| Crystal | Space group | System | Method | Remark | Result | measured |
|---|---|---|---|---|---|---|
| Hg3ZnS3Te | Pm | - | HSE06 | - | mean atomic volume 26.6 A^3/atom | - |
| trigonal Ag2 Ca1 Se2 | P3̄m1 | - | PBEsol | - | mean atomic volume 22.2 A^3/atom | - |
| cubic Ag1 Cl6 Cs2 Sc1 | Fm3̄m | - | PET-OMat-S (machine-learned potential) | - | mean atomic volume 29.8 A^3/atom | - |
| tetragonal Ag1 Cu2 Ga1 O4 | I4̄2m | - | SevenNet-0 (machine-learned potential) | without LO-TO splitting | highest-frequency Γ mode without LO–TO splitting 540 1/cm | - |
| elpasolite Rb₂NaAlF₆ | - | - | HSE06@PBE | - | calculated Eg 9.48 eV | - |
| cubic Cu₃Ge (tricopper germanide) | Pm3̄m | - | WC | - | enthalpy of formation -0.01 eV/atom | - |
| hexagonal tungsten silicide | P6₄22 | - | HSE06 | without LO-TO splitting | highest-frequency Γ mode without LO–TO splitting 432 1/cm | WSi2 (I4/mmm): highest zone-centre phonon = 450 cm⁻¹ (film, Raman scattering) |
| rhombohedral Cs1 S2 Sc1 | R3̄m | - | TASK | - | electron band mass 0.70 m0 | - |
| monoclinic Br4 In1 Na2 Tl1 | P2/m | ε_[100] = +3%, uniaxial | PBEsol | without LO-TO splitting | highest-frequency Γ mode without LO–TO splitting 148 1/cm | - |
| trigonal As2 Lu3 S1 | P3̄m1 | - | r²SCAN | - | enthalpy of formation -1.87 eV/atom | - |
| Sn4S2SeTe | P4mm | on the lattice of Pb4S2SeTe | LAK | - | calculated Eg 0.61 eV | - |
| tetragonal Cu3 Nb1 | I4/mmm | - | AM05 | - | electronic DOS in a window of about ±0.2 eV centered on the Fermi energy 0.384 states/eV per atom; average vF 4.027 10⁵ m/s | - |
| B2 ruthenium monoaluminide | - | biaxially strained by -1.5% in the (110) plane | LDA | - | mean atomic volume 12.7 A^3/atom | unstrained RuAl (Pm-3m): volume = 13.39 Å³/atom (diffraction) |
| rhombohedral Hf1 Nb3 S6 | R3̄ | - | LDA | doubtful: it includes the strain energy of another functional's geometry | enthalpy of formation -1.27 eV/atom | - |
| cubic Ba1 Zn1 | Pm3̄m | - | LDA | - | mean atomic volume 27.4 A^3/atom | - |
| Lu4S2TeSeH4 | C2/m | - | PET-OMAD-S (machine-learned potential) | - | enthalpy of formation -1.24 eV/atom | - |
| CsCl-type VFe | - | - | r²SCAN | doubtful | calculated Eg 0.00 eV | - |
| hexagonal Al1 In1 O3 | P6₃/mmc | at 3 GPa | r²SCAN | - | calculated Eg 3.14 eV | - |
| rhombohedral Al1 As4 B3 | R3m | at 8 GPa | PBEsol | - | electronic DOS in a window of about ±0.2 eV centered on the Fermi energy 0.128 states/eV per atom | - |
| monoclinic Ag2 Cd1 Ge1 S1 Se3 | Cm | - | PBEsol | - | enthalpy of formation -0.28 eV/atom | - |
| rhombohedral Al3 O6 Y1 | R3 | ε_[0001] = +2.25%, uniaxial | WC | - | calculated Eg 5.06 eV | - |
| BaCd2O3 | Immm | - | MACE-MPA-0 (machine-learned potential) | - | enthalpy of formation -1.58 eV/atom | - |
| Fe3Al | Fm-3m | - | HSE06 | - | magnetization M 2.18 μB/atom | saturation moment per atom = 1.3 μB |
| trigonal S2 Se4 Sn3 | P3m1 | ε_[0001] = +1%, uniaxial | rVV10 | - | calculated Eg 0.44 eV | - |